ErBiO3 (space group Ibca) was studied in HSE06 (remark: 4f levels left out), where its theoretical band gap Eg equals 3.25 eV.

ZnIn2SnP4 (space group #82) was studied in HSE06, where its theoretical band gap Eg equals 1.51 eV.

SmPdAl (space group #62) was studied in r2SCAN (remark: 4f levels left out), where its theoretical band gap Eg equals 0.00 eV.

NaSr3TaO6 (space group #167) was studied in HSE06, where its theoretical band gap Eg equals 5.47 eV.

Ag2HgSnTe2Se2 (space group #5) was studied in HSE06+D3, where its theoretical band gap Eg equals 0.50 eV.

Within r2SCAN, CsPO3 (space group #62) is found to have a theoretical band gap Eg of 5.60 eV.

FeNi3Be2 (space group P4/mmm) was studied in r2SCAN, where its theoretical band gap Eg equals 0.00 eV.

Within HSE06, Ga11AlSi36C36N12 (space group #8) is found to have a theoretical band gap Eg of 3.59 eV.

PtAsP (space group P213) was studied in r2SCAN, where its theoretical band gap Eg equals 0.81 eV.

Ba17Ca9CrO27 (space group #8) was studied in PBE0, where its theoretical band gap Eg equals 3.28 eV.

In2TeSe (space group #187) was studied in G0W0 with spin-orbit coupling, where its theoretical band gap Eg equals 0.80 eV.

MgAuF5 (space group #2) was studied in HSE06, where its theoretical band gap Eg equals 4.45 eV.

In experiments on Mg2GeO4 (spinel, Fd-3m), the optical gap is 5.1 eV (film, spectroscopic ellipsometry). Mg2GeO4 (space group #74) was studied in HSE06, where its theoretical band gap Eg equals 4.92 eV.

Y2(SO4)3 (space group #167) was studied in an optimally tuned hybrid with spin-orbit coupling, where its theoretical band gap Eg equals 10.30 eV.

Within HSE06, CaAg4MgS4 (space group #164) is found to have a theoretical band gap Eg of 1.46 eV.

Experimentally, LiZnP (F-43m) has a band gap of 2.12 eV (95 K). Within HSE06, LiZnP (space group #216) is found to have a theoretical band gap Eg of 1.87 eV.

Within r2SCAN, PbTi(BO3)2 (space group #148) is found to have a theoretical band gap Eg of 2.83 eV.

Sn2Te5 (space group C2/m) was studied in HSE06, where its theoretical band gap Eg equals 0.00 eV.

Within HSEsol, In15AlTe8S16 (space group #8) is found to have a theoretical band gap Eg of 2.50 eV.

RbHCl2 (space group #140) was studied in HSE06, where its theoretical band gap Eg equals 6.88 eV.

Lu6WBi2 (space group #189) was studied in r2SCAN, where its theoretical band gap Eg equals 0.00 eV.

Within HSE06, AlCr4Se8 (space group #216) is found to have a theoretical band gap Eg of 0.00 eV.

Experiment gives Ca3SiO (Pnma) a band gap of 0.87 eV (powder, diffuse reflectance). Within HSE06, orthorhombic inverse perovskite Ca3SiO (space group #62) is found to have a theoretical band gap Eg of 0.57 eV.

When NiGa2O4 (alloy, Fd-3m) is measured, the band gap is 3.8 eV (film, spectroscopic ellipsometry). Within HSE06, inverse spinel NiGa2O4 (space group #74) is found to have a theoretical band gap Eg of 3.12 eV.